DFT results

We ran vdW-DF on LaSb (lanthanum antimonide) (space group P4/mmm) (remark: doubtful: it includes the strain energy of another functional's geometry) and found that its formation energy is -1.0 eV/atom. Experiment gives LaSb (NaCl type, Fm-3m) a formation enthalpy of -70.8 kcal/mol. When BiSnPS6 (space group R3) (+1.5% biaxial strain in the (0001) plane) is calculated with rev-vdW-DF2, the energy relative to the unstrained cell is 3.227 meV/atom and the mean in-plane stress, positive in tension is 1.594 GPa. When C10H18Br2N4S2Sn (space group P-1) (under uniaxial strain of +1.2% in the [010] direction) is calculated with PET-MAD-S 1.6+D3(BJ) (machine-learned potential) (remark: doubtful: the cells may differ in a second way, such as a distortion that only some of them made, so their differences needn't come from the stated change), the energy relative to the unstrained cell is -0.267 meV/atom. We ran BLYP on SnTe2 (tin ditelluride) (space group Pa-3) (-1.5% (111) biaxial strain) (remark: doubtful) and found that its density of states within about 0.4 eV of the Fermi level is 0.516 states/eV per atom. When Fe5Pt3 (space group I-4m2) is calculated with MACE-MPA-0 (machine-learned potential), the volume is 14 Å³/atom. We ran MACE-MPA-0 (machine-learned potential) on Al4PAsSb2 (space group Cm) (under uniaxial strain of -1.5% in the [001] direction) and found that its volume is 25 Å³/atom. When Hf2Zr2RuRh3 (space group Cm) is calculated with AM05 (remark: doubtful: it includes the strain energy of another functional's geometry), the energy relative to the Amm2 order with 40% unlike pairs is 14.91 meV/atom. We ran r2SCAN-L on WRhCoCu (space group F-43m) and found that its volume is 13 Å³/atom. We ran PBEsol on NaBa2O6At (space group Fm-3m) and found that its lowest optical phonon at the zone centre (negative if imaginary) is -95.01 cm⁻¹ and its birefringence (extraordinary less ordinary index) is 0.000. When Ru6PtPd (space group Fm-3m) (using the Fe6PtPd cell parameters) is calculated with PBEsol+DMFT, the largest lasting moment of a d shell in the paramagnet is 0.134 μB, the largest instantaneous moment of a d shell is 1.557 μB and the mass enhancement of the quasiparticles is 1.193. When CaCuAsF (space group P4/nmm) is calculated with PBEsol, the volume is 16 Å³/atom. When ZrNiSi3 (space group Cmmm) is calculated with HSE03, the calculated band gap is 0.0 eV. We ran TM on L10 iron platinum (space group P4/mmm) (shear strain of +3% between the [110] and [001] directions) and found that its magnetic moment is 1.6 μB/atom. Measurements on unstrained FePt (P4/mmm) find a net moment of 1.7 μB/atom. We ran r2SCAN on an atomically thin sheet of As5P (remark: doubtful: it relaxed to a cell whose proportions differ from the given one's by over 8%) and found that its calculated smallest direct gap is 1.044 eV. When Ti4Ru5Al (space group P4/mmm) is calculated with vdW-DF-cx, the density of states within about 0.2 eV of the Fermi level is 0.277 states/eV per atom. We ran PET-OMat-S (machine-learned potential) on La2Mn2CGe2 (space group C2/m) (remark: without LO-TO splitting) and found that its highest zone-center phonon is 689 cm-1. We ran r2SCAN+rVV10 on rhombohedral bismuth ferrite (space group R3c) (shear strain of +3.6% between the [1-100] and [11-20] directions) and found that its largest spin moment on one atom is 3.878 μB. As measured, unstrained BiFeO3 (perovskite, R3c) has an ordered moment of 3.7 μB (for Fe, neutron diffraction). We ran PBEsol on WAu4 (space group R-3m) and found that its lowest optical phonon at the zone centre (negative if imaginary) is 31.48 cm⁻¹. We ran rev-vdW-DF2 on V2Hf2S5Se3 (space group Pm) and found that its magnetic moment is 0.2 μB/atom. When Sc4Ag2ZnAl (space group R-3m) is calculated with PBEsol, the formation energy is -0.4 eV/atom. We ran SevenNet-0 (machine-learned potential) on Be2Ge (space group Fm-3m) and found that its longitudinal speed of sound in a polycrystal is 5.521 km/s, its transverse speed of sound in a polycrystal is 2.229 km/s and its elastic Debye temperature is 316.0 K. When EuCo4P3 (space group P4/mmm) (+2% (001) biaxial strain) is calculated with PBEsol, the density of states within about 0.2 eV of the Fermi level is 0.730 states/eV per atom, the spin polarisation near the Fermi level is 27.69 %, the largest spin moment on one atom is 6.643 μB, the energy relative to the unstrained cell is 8.561 meV/atom and the mean in-plane stress, positive in tension is 4.869 GPa. When Sr2LiAuO4 (space group P4/mmm) is calculated with SevenNet-l3i5 (machine-learned potential), the formation energy is -1.9 eV/atom. When BiAt3 (space group R-3) is calculated with HSE06+D3(BJ), the lowest optical phonon at the zone centre (negative if imaginary) is 28.99 cm⁻¹.